First-principles data

Task: estimate the r2SCANh result for C16H12S2 (space group P21).
Answer: computed band gap 3.50 eV

Task: estimate the HLE16 result for Ti2SnHfS8 (space group P3m1).
Answer: computed lowest direct band-gap energy E_dir 0.516 eV

Task: estimate the r²SCAN result for Ba3Be3As2PH3 (space group R3) (+2.4% biaxial strain in the (10-10) plane) (remark: doubtful).
Answer: effective mass of electrons 0.79 m_0

Q: What does rVV10 give for fluorite-type magnesium fluoride?
A: The average volume per atom is 10.2 Å³ per atom.
Measurements on MgF2 (P42/mnm) find a volume of 10.87 Å³/atom (diffraction).

Task: estimate the LDA result for Cu3Se2 (space group R32) (+2.4% biaxial strain in the (0001) plane).
Answer: mean density of states in a window of roughly ±0.2 eV centred on E_F 0.730 states/eV per atom

Task: estimate the r²SCAN result for TaNb3W2Mo6 (space group Immm) (at 3 GPa).
Answer: average volume per atom 16.2 Å³ per atom

Q: What does r²SCAN give for Zn6SSe2Te3 (space group Pm) (remark: doubtful: it includes the strain energy of another functional's geometry)?
A: The ΔE_f is -0.69 eV atom⁻¹.

Task: estimate the rVV10 result for Hf2TaWS8 (space group P3m1).
Answer: single-crystal elastic constant C33 49.88 GPa, single-crystal elastic constant C44 13.49 GPa and polycrystalline Poisson's ratio ν (Hill average) 0.230

Task: estimate the GGA-PBEsol result for Hf3VCo4 (space group P4/mmm) ((001)-plane biaxial strain: +2%, cell clamped out of plane).
Answer: magnetic moment per atom 0.57 μ_B/atom

Task: estimate the GGA-PBEsol result for V3CAs (space group Cmcm).
Answer: computed band gap 0.00 eV

Q: What does PET-OMat-S (machine-learned potential) give for NbRhCu2Ni2 (space group Imm2)?
A: The compression modulus is 201 GPa.

Task: estimate the r²SCAN result for CoNiCu6 (space group Cmmm).
Answer: average volume per atom 11.3 Å³ per atom

Task: estimate the rSCAN result for Ca2AuO2Cl (space group R-3m) (-2% biaxial strain in the (0001) plane).
Answer: computed band gap 3.40 eV

Task: estimate the r²SCAN result for BaNa2GeSSe3 (space group P1).
Answer: effective mass of electrons 0.50 m_0

Task: estimate the HSE06+D3(BJ) result for C20H10I8O4 (space group P-1) (remark: doubtful: it includes the strain energy of another functional's geometry).
Answer: ΔE_f -0.09 eV atom⁻¹

Q: What does HSE06 give for ordered NaBr0.5I0.5 (space group R-3m) (ordered P2/m structure with 50% unlike-atom pairs)?
A: The energy difference ΔE with respect to the R-3m ordered configuration is -0.003 meV atom⁻¹.

Q: What does GGA-PBEsol give for CaHgGe (space group P4/nmm)?
A: The mean density of states in a window of roughly ±0.2 eV centred on E_F is 0.295 states/eV per atom and the total-energy difference E − E_P63/mmc is 57.15 meV atom⁻¹.

Q: What does PET-OMat-S (machine-learned potential) give for Ni7AlGe2 (space group I4/mmm) (remark: without LO-TO splitting)?
A: The highest phonon wavenumber at q = 0 (without LO–TO splitting) is 323 1/cm.

Task: estimate the AM05 result for AlB2-type niobium diboride (space group P6/mmm) (+3% shear, axes [11-20] and [0001]).
Answer: R(589 nm) 70.69 %, real part of the complex refractive index at 589 nm 2.026, imaginary part of the refractive index at 589 nm 4.301, real part of the complex refractive index at 193 nm 2.461 and imaginary part of the refractive index at 193 nm 2.210

Task: estimate the GGA-PBEsol result for Ir7Ni (space group Fm-3m) (-1.5% uniaxial strain along [110]).
Answer: mean density of states in a window of roughly ±0.2 eV centred on E_F 1.107 states/eV per atom, spin polarization near the Fermi level 2.33 %, highest spin moment of any atom 0.848 μ_B, strain energy 5.783 meV atom⁻¹ and uniaxial stress σ (positive in tension) -8.987 GPa

Q: What does RPA@r2SCAN give for LiZrIrSn (space group F-43m) (remark: doubtful: it includes the strain energy of another functional's geometry)?
A: The ΔE_f is -0.84 eV atom⁻¹.

Q: What does rVV10 give for carbon ditelluride (space group P-3m1)?
A: The mean density of states in a window of roughly ±0.2 eV centred on E_F is 0.698 states/eV per atom, the average Fermi velocity is 6.140 10⁵ m/s and the total-energy difference E − E_Pa-3 is 245.1 meV atom⁻¹.

Q: What does r²SCAN give for TaCo2 (space group Fd-3m) (-4.5% axial strain along [111] at fixed cross-section) (remark: doubtful: the cells may be in different spin or electronic states, so their differences needn't come from the stated change)?
A: The magnetic moment per atom is 0.32 μ_B/atom.

Task: estimate the EAM (force field) result for FeCo6Pd (space group Pmm2).
Answer: lowest ω_opt(Γ) (< 0 if imaginary) 77.19 1/cm

Task: estimate the MACE-MPA-0 (machine-learned potential) result for strontium plumbate (space group Pm-3m).
Answer: lowest ω_opt(Γ) (< 0 if imaginary) -90.65 1/cm

Q: What does HSE06 give for Sr4Au3Sn (space group Pmm2)?
A: The computed band gap is 0.00 eV.

Task: estimate the HSE06 result for B1 scandium nitride (biaxially strained by -0.75% in the (110) plane).
Answer: computed band gap 0.84 eV
Experimentally, unstrained ScN (Fm-3m) has a band gap of 0.9 eV.

Q: What does HSE12s give for VHfS4 (space group I-4) (FM state)?
A: The highest spin moment of any atom is 1.096 μ_B.

Q: What does PET-MAD-S 1.6 (machine-learned potential) give for Ti3Ta7 (space group C2/m)?
A: The ΔE_f is 0.04 eV atom⁻¹.

Task: estimate the GGA-PBEsol result for KLi2LaBi2 (space group P-3m1).
Answer: elastic-constant Debye temperature T_D 195.9 K

Q: What does r2SCAN+D3(BJ) give for Sb2Ga2SSe5 (space group P-3m1) (uniaxial strain ∥ [11-20]: +1%)?
A: The mean density of states in a window of roughly ±0.2 eV centred on E_F is 0.140 states/eV per atom, the strain energy is 0.575 meV atom⁻¹ and the uniaxial stress σ (positive in tension) is 0.791 GPa.

Q: What does HSE06 give for NbMnIn (space group P63/mmc)?
A: The magnetic moment per atom is 0.87 μ_B/atom.